DFT results

Measurements on unstrained YZnAsO (P4/nmm) find a band gap of 1.9 eV (optical).
Task: estimate the hybrid DFT (HSE06) result for YZnAsO in R-3m (on the lattice of YZnPO).
Answer: calculated band gap 1.55 eV